Cu4Sn2S2Te3Se (P1); HSE06; cell volume per atom 25.0 Å³/atom
In3Se2S2 (C2/m), ε_biax = -1.5% in the (001) plane; LDA; cell volume per atom 22.5 Å³/atom
scheelite-type LuVO4, ε_biax = -1.2% in the (110) plane; SevenNet-0 (machine-learned potential); cell volume per atom 11.5 Å³/atom; vs lab value: unstrained LuVO4 (I41/amd): volume = 12.80 Å³/atom (298 K, diffraction)
CoSnSb (F-43m); SCAN; cell volume per atom 19.5 Å³/atom
Rb2ZrCl6 (R-3), ε_biax = +3.6% in the (11-20) plane; PET-MAD-S 1.6+D3(BJ) (machine-learned potential); cell volume per atom 30.0 Å³/atom; vs lab value: unstrained Rb2ZrCl6 (Fm-3m): volume = 29.29 Å³/atom (diffraction)
BaPdGe3 (I4mm), at 2 GPa; r²SCAN-L; cell volume per atom 21.6 Å³/atom
LiCa2AsO (P4/mmm); r2SCAN; cell volume per atom 17.9 Å³/atom
Ba2Mn2FeCoP4 (C222); PET-OMat-S (machine-learned potential); cell volume per atom 18.5 Å³/atom